First-principles data

TaCuAl (Imma, no. 74); EAM (force field) (remark: doubtful: it relaxed to a cell whose proportions differ from the given one's by over 8%); lowest optical-branch frequency at the BZ center (negative for an imaginary mode) -51.65 cm^-1
Ba₂SiO₄ (Fddd, no. 70); DFT (r2SCAN); atomic volume 17.5 Å3/atom; vs measured: Ba2SiO4 (Pnma): volume = 15.84 Å³/atom (diffraction)